cubic ZnPbNa₂F₆ (Fm3̄m)
functional: r2SCAN meta-GGA
formation energy: -2.51 eV/atom

cubic AlPdLi₂ (F4̄3m)
functional: r2SCAN meta-GGA
volume: 13.9 Å³/atom
experiment: volume 13.72 Å³/atom (diffraction)

rhombohedral CaMgO₂ (R3̄m), -1.6% (0001) biaxial strain
functional: SevenNet-l3i5 (machine-learned potential)
volume: 11.5 Å³/atom

tetragonal Ru₃Nb₂Ca (P4/mmm)
functional: PET-OMat-S (machine-learned potential)
elastic constant C44: 52.50 GPa
Poisson's ratio (Hill average): 0.309
longitudinal speed of sound in a polycrystal: 5.381 km/s
transverse speed of sound in a polycrystal: 2.831 km/s
elastic Debye temperature: 362.6 K

cubic ZnCa (Pm3̄m)
functional: BLYP
volume: 25.4 Å³/atom

CsAlSi (P-6m2)
functional: DFT-LDA
calculated band gap: 0.17 eV

trigonal Zn₂BeTe₃ (P3m1), at 0.5 GPa
functional: DFT (PBEsol)
volume: 25.8 Å³/atom

monoclinic Pd₄Ge (P2/m)
functional: r2SCAN meta-GGA
volume: 15.8 Å³/atom

tetragonal Ru₅CoTa₂ (I4/mmm)
functional: HISS
volume: 13.8 Å³/atom

monoclinic Sn₃ZnPb₂Se₆ (C2/m)
functional: MACE-MPA-0 (machine-learned potential)
bulk modulus: 33 GPa

tetragonal CsFrAt₂ (P4/mmm), -0.8% (001) biaxial strain
functional: optB86b-vdW
energy relative to the unstrained cell: 0.554 meV/atom
mean in-plane stress, positive in tension: -0.209 GPa

cubic cesium aluminum hydride (CsAlH₄) (F4̄3m)
functional: PET-OMAD-S (machine-learned potential)
volume: 19.7 Å³/atom

orthorhombic Ni₂AuLa₂ (Immm)
functional: r2SCAN+rVV10
density of states within about 0.2 eV of the Fermi level: 0.788 states/eV per atom

cubic boron arsenide
functional: DFT-LDA
remark: without LO-TO splitting
highest zone-center phonon frequency: 704 cm-1
experiment: highest zone-centre phonon 697.7 cm⁻¹ (zinc blende, single crystal, Raman spectroscopy)

PtN2 (Pa-3)
functional: HSE06 hybrid DFT
volume: 9.1 Å³/atom

orthorhombic GaZnTiLi (Pmmm)
functional: r2SCAN meta-GGA
density: 5.241 g/cm³
mean distance to the nearest neighbour: 2.674 Å
lattice constant a: 3.078 Å
lattice constant b: 4.375 Å
lattice constant c: 4.469 Å
mean distance from the Li site to its 12 nearest neighbours: 2.830 Å

rhombohedral In₄PSb₃ (R3m), -4.5% biaxial strain in (0001), no Poisson relaxation
functional: DFT (PBEsol)
remark: without LO-TO splitting
highest zone-center phonon frequency: 320 cm-1

tetragonal TiHf₂Al (P4/mmm)
functional: DFT (PBEsol)
volume: 18.8 Å³/atom

tetragonal AlTi₂Si (P4/mmm)
functional: MACE-MPA-0 (machine-learned potential)
shear modulus (Hill average): 64.62 GPa
Young's modulus (Hill average): 167.8 GPa
elastic constant C11: 174.5 GPa
elastic constant C12: 110.7 GPa
elastic constant C13: 119.6 GPa
elastic constant C33: 206.2 GPa

Ca2ZnTe2S (Immm)
functional: r2SCAN meta-GGA
volume: 27.2 Å³/atom

Zr2NbMoN4 (Pmm2)
functional: AM05
volume: 10.9 Å³/atom

monoclinic ZnMgSb₂O₇ (C2)
functional: HSE06 hybrid DFT
calculated band gap: 3.67 eV

trigonal AlSiCN (P3m1), -1.2% (0001) biaxial strain
functional: HLE17
calculated smallest direct gap: 4.862 eV

BeO (P42/mnm), +0.5% uniaxial strain along [001]
functional: PBEsol on HSE06 bands+SOC
electron mobility at 300 K (mean over directions): 431.2 cm²/(V s)
electron mobility at 300 K (along the stress): 485.6 cm²/(V s)
electron mobility at 300 K (across the stress, on average): 404.0 cm²/(V s)